First-principles data

Crystal; Space group; Case; Functional; Remark; Result; experiment
Ga5In3Sb8; #156; -; r²SCANh; -; calculated direct band gap 0.303 eV; -
kesterite Cu2ZnSnSe4; #82; -1% [001] uniaxial strain; r2SCAN meta-GGA; doubtful: the gap is so narrow that the bands may be crossed or inverted; calculated direct band gap 0.063 eV; unstrained Cu2ZnSnSe4 (tetragonal, I-4): band gap 1.0 eV
Sc2PbSnO6; #146; -; LAK; -; calculated direct band gap 3.076 eV; -
SrAlGaPo4; #23; -; HISS; -; "calculated direct band gap 1.525 eV; harmonic average of the effective mass of holes over crystal directions 0.203 m₀; Voigt–Reuss–Hill shear modulus 14.29 GPa; E_VRH 35.93 GPa; ν_VRH 0.257; longitudinal sound speed in the polycrystalline material 2.543 km/s"; -
CsInC2S6; #148; -; HSE12s; -; calculated direct band gap 2.058 eV; -
In3AlSe6; #146; (0001) in-plane biaxial strain of +0.75%; r2SCAN meta-GGA; -; calculated direct band gap 0.347 eV; -
MgZnCuInS4; I-4; -; HSE06 hybrid DFT; -; calculated direct band gap 2.247 eV; -
Ag2CO3; P21/m; at 8 GPa; HSEsol; -; calculated direct band gap 2.647 eV; -
delafossite CuAlO2; R-3m; +1.6% uniaxial strain along [11-20]; r2SCAN meta-GGA; -; calculated direct band gap 2.870 eV; -
tetragonal PbTiO3; #99; applied [001]–[100] shear of +2.25%; r2SCAN meta-GGA; -; calculated direct band gap 3.160 eV; -
ScAgO2; #194; at a pressure of 16 GPa; evGW0@r²SCAN; -; calculated direct band gap 4.121 eV; -
MgZnO2; #123; +1% [110] uniaxial strain; r²SCANh; -; calculated direct band gap 4.497 eV; MgZnO2 (alloy, P63mc): band gap 4.5 eV (film)